DFT results

Crystal	Symmetry	System	Method	Result	measured
Ni	P63/mmc	started as P63/mmc	DFT (PBEsol)	electronic density of states at the Fermi level N(EF) 1.836 states/eV per atom; mean Fermi speed 2.077 10⁵ m/s; spin polarization near the Fermi level -80.73 %; highest spin moment of any atom 0.623 Bohr magnetons; energy relative to fcc 12.26 meV atom⁻¹	Ni (fcc, Fm-3m): ordered moment 0.6 μB (for Ni, 0 K, neutron diffraction)
orthorhombic ordered Sn0.5Ge0.5S	Cmc21	-	DFT-LDA	theoretical minimum vertical band gap 0.903 eV	-
Hf3Pt	P63/mmc	-	DFT (r2SCAN)	cell volume per atom 20 Å³ per atom	-
tetragonal Fe2CoNi	I-4m2	-1.2% axial strain in the [110] direction	PET-OMat-S (machine-learned potential)	strain energy per atom 1.217 meV atom⁻¹; σ (uniaxial, tension positive) -2.877 GPa	-
chalcopyrite CGSe	I-42d	+1% [001] uniaxial strain, lateral dimensions fixed	hybrid DFT (HSE06)	theoretical bandgap 1.3 eV	unstrained CuGaSe2 (I-42d): band gap 1.68 eV (bulk)
hexagonal ordered W0.5Mo0.5S2	P-6m2	at 1 gigapascals	PBE+D3(BJ)	cell volume per atom 17 Å³ per atom	-
beta-manganese(IV) oxide	P42/mnm	under biaxial strain of +1.2% in the (001) plane	PW91	theoretical bandgap 0.0 eV	unstrained MnO2 (pyrolusite, P42/mnm): band gap 0.25 eV
trigonal PbSi11	P3m1	-	DFT (PBEsol)	Voigt–Reuss–Hill shear modulus 41.63 GPa; Hill-averaged Young's modulus 107.0 GPa; c11 142.4 GPa; c12 54.10 GPa; c13 49.67 GPa; c33 157.8 GPa	-
Rh4NiGa2Sb	Pbam	-	DFT (PBE)	net magnetization 0.0 μ_B/atom	-
orthorhombic WSnO4	-	-	DFT-LDA	enthalpy of formation -2.3 eV/atom	WSnO4 (phase not stated): formation enthalpy -1163 kJ/mol (298 K)
cubic Cr4GeS8	F-43m	-	PET-OMat-S (machine-learned potential)	enthalpy of formation -0.6 eV/atom	-
orthorhombic CoPt2Al2	Imm2	-	DFT (PBE)	theoretical bandgap 0.0 eV	-
LiZnAuSn	F-43m	-	DFT (PBEsol)	cell volume per atom 17 Å³ per atom	-
rhombohedral ordered Hf0.4Zr0.6C	R-3m	under biaxial strain of -0.5% in the (10-10) plane	RPBE	DOS near EF (about ±0.2 eV) 0.147 states/eV per atom	-
tetragonal Na2SrGeS4	I-42m	-1.5% axial strain in the [001] direction	HSE06@PBE	theoretical bandgap 3.7 eV	unstrained Na2SrGeS4 (R3c): optical gap 3.8 eV (at an unstated temperature, from the absorption edge)
AlB3N4	Imm2	at 4.5 GPa	DFT-LDA	electron effective mass m* 0.47 m_0	-
monoclinic ordered Sn0.25Ge0.75Se0.25Te0.75	Cm	-	DFT-LDA	theoretical bandgap 0.2 eV	-
rhombohedral ordered In0.4Ga0.6P0.2Sb0.8	R3m	under biaxial strain of -1% in the (10-10) plane	DFT (PBE)	strain energy per atom 1.752 meV atom⁻¹; mean in-plane stress (negative in compression) -0.885 GPa	-
orthorhombic FeRhPtAl	Pmmm	-	optB88-vdW	enthalpy of formation -0.6 eV/atom	-
orthorhombic PdNiSn2	Pmc21	+3% [010] uniaxial strain, lateral dimensions fixed	DFT (PBEsol)	DOS near EF (about ±0.2 eV) 0.300 states/eV per atom; σ (uniaxial, tension positive) 3.373 GPa	-
SnPtS2Se2	-	two-dimensional crystal, +1.2% in-plane biaxial strain	DFT (PBE)	direction-averaged hole mass mh (harmonic mean) 0.447 m_0; strain energy per atom 2.860 meV atom⁻¹; avg. in-plane σ2D (tension > 0) 1.024 N/m	-
orthorhombic NbW	Cmmm	-0.75% axial strain in the [010] direction	DFT (PBEsol)	longest center-to-vertex distance in the W coordination polyhedron 2.788 Å; mean transverse normal strain 0.282 %	-
trigonal B2NP	P3m1	+3% axial strain in the [0001] direction	DFT (r2SCAN)	cell volume per atom 9 Å³ per atom	-
trigonal Ge3Br2I4	P-3m1	-	rSCAN	electron effective mass m* 0.50 m_0	-